Au5In (P-62m) / SevenNet-l3i5 (machine-learned potential) (remark: without LO-TO splitting) / highest phonon wavenumber at q = 0 (without LO–TO splitting): 117 cm⁻¹
Cu₄ZnCdSi₂S₄Se₄ (P1, triclinic), +0.5% uniaxial deformation along [010] / r2SCAN / average volume per atom: 20.1 A^3/atom
Au₃BiTe₄ (C2/m, monoclinic) / PBEsol / average volume per atom: 26.2 A^3/atom
GaP (Pa-3) / r2SCAN / average volume per atom: 18.7 A^3/atom; vs measured: GaP (F-43m): volume 20.24 Å³/atom (diffraction)
Cs₂AgBr₇ (I4/mmm, tetragonal) / LDA / formation energy: -1.25 eV per atom
Ba₂MgBi₂ (Cmc2₁, orthorhombic), -2.4% uniaxial deformation along [010] / r²SCAN+rVV10 / calculated Eg^dir: 0.837 eV
Y₂AuZn (Fm3̄m, cubic) / PET-MAD-S 1.6 (machine-learned potential) / incompressibility: 74 GPa
cubic potassium hexabromotellurate(IV), -3% uniaxial deformation along [001] / HSE06 / electron band mass: 0.40 m_0
MgCoAgIn (P4̄2m, tetragonal) / r2SCAN / formation energy: -0.02 eV per atom
SrCo2SiGe (I4mm) / r2SCAN / formation energy: -0.41 eV per atom
Sn₂BiNbO₆ (R3, rhombohedral) / HSE06 / calculated Eg^dir: 3.226 eV / reciprocal of the direction-averaged inverse hole effective mass: 0.575 m_0
Ti₂Ir₂CoCuAl₂ (P4̄m2, tetragonal), spin spiral, turn angle 120° / PBEsol / net magnetic moment μ: 0.00 μB per atom
ScInO3 (P2/m) / PBEsol / formation energy: -2.30 eV per atom
Hf₂Co₂Cu (P4/mbm, tetragonal) / PBEsol / lowest zone-centre optic mode frequency (negative when imaginary): -66.25 cm⁻¹
HgCd₂SSe₂ (Imm2, orthorhombic) / PET-OMat-S (machine-learned potential) / average volume per atom: 28.9 A^3/atom
InGaAlSb₃ (Cm, monoclinic), uniaxial ε_[001] = +3%, ε⊥ = 0 / GW (G0W0@r²SCAN) / calculated Eg^dir: 0.858 eV
Pd₆Au₅Cd (P2/m, monoclinic) / r2SCAN / lowest zone-centre optic mode frequency (negative when imaginary): 39.11 cm⁻¹
TiSn₃S₄Te₄ (C2, monoclinic) / PBEsol / DOS within ~0.4 eV of EF: 0.408 states/eV per atom
In₃TiSn₂O₆ (C2/c, monoclinic) / HISS / calculated energy gap: 0.00 eV
CsHgAs3O6 (R3) / LDA / reciprocal of the direction-averaged inverse hole effective mass: 0.937 m_0
nickel monogermanide (NiGe) (C2/m, monoclinic), (001)-plane biaxial strain: +1% / MACE-MPA-0 (machine-learned potential) / average volume per atom: 13.8 A^3/atom; vs measured: unstrained NiGe (Pnma): volume 13.40 Å³/atom (diffraction)
Si (C2/m) / CHGNet 0.3.0 (machine-learned potential) / average volume per atom: 21.5 A^3/atom; vs measured: Si (Fd-3m): volume 20.02 Å³/atom (298 K, diffraction)
Nb₄Ga₂BC (P312, trigonal) / PBEsol / formation energy: -0.58 eV per atom
Ag₈Fe (I4/mmm, tetragonal) / PBEsol (remark: not the ground state) / average volume per atom: 16.2 A^3/atom
ScPtCuAl (F4̄3m, cubic) / PBEsol (remark: without LO-TO splitting) / highest phonon wavenumber at q = 0 (without LO–TO splitting): 285 cm⁻¹
Al₅AsSb₄ (I4̄, tetragonal) / SevenNet-0+D3(BJ) (machine-learned potential) / incompressibility: 57 GPa
CoNi₂Pd (P4/mmm, tetragonal) / WC / net magnetic moment μ: 0.84 μB per atom
WVS2Se2 (P-6m2) / rMS-RPBEl (remark: doubtful: it includes the strain energy of another functional's geometry) / formation energy: -0.61 eV per atom
Mo4Mn5CrFe2 (C2/m) / HSE06 / average volume per atom: 11.9 A^3/atom
C₁₆H₈F₂N₂S₂ (P2₁/c, monoclinic) / r²SCAN+D3(BJ) / average volume per atom: 11.3 A^3/atom
silver aluminium telluride (AgAlTe₂) (I4̄2d, tetragonal) / HSE06 / calculated energy gap: 2.07 eV; vs measured: band gap 2.3 eV
Ca₃HfMn₂O₉ (P3̄m1, trigonal) / SevenNet-l3i5 (machine-learned potential) / average volume per atom: 11.9 A^3/atom